Formula	Symmetry	Case	observed	Functional	Calculated band gap [eV]
AlGaB2As4	P-42m	-	-	PBE0@PBE	1.95
MgAg2SiTe4	Aem2	-	-	PBEsol+D3(BJ)	0.00
rutile-type silicon(IV) oxide	-	-	optical gap = 8.75 eV (single crystal, 290 K, optical absorption threshold)	PBE0@PBE	8.26
ordered Mg0.25Cd0.25Hg0.5Te	Pmm2, No. 25	-0.75% uniaxial strain along [001]	-	PW91	0.41
polar orthorhombic hafnium(IV) oxide	Pca2_1, No. 29	+2% uniaxial strain along [100]	unstrained HfO2 (amorphous): band gap = 5.7 eV (electron energy loss spectroscopy)	HSE06@PBE	6.28
Al3As2P	P3m1, No. 156	-	-	GW (G₀W₀@PBE)	2.06
AlGa4In2P7	Imm2, No. 44	-	-	PBE0	2.79
MnS	Cmc21	-0.75% uniaxial strain along [100]	-	DFT-PBE	1.43
ordered NbAs0.5P0.5	Imm2, No. 44	+1.6% biaxial strain in the (001) plane, other dimensions held	-	DFT-PBEsol	0.00
Al5GaZr6	C2/m, No. 12	-	-	DFT-r2SCAN	0.00
barium lead oxide (BaPbO3)	P6_3/mmc, No. 194	-	-	DFT-PBEsol	1.08
NaMnO2	P-1	at 4.5 GPa	-	RPBE	1.49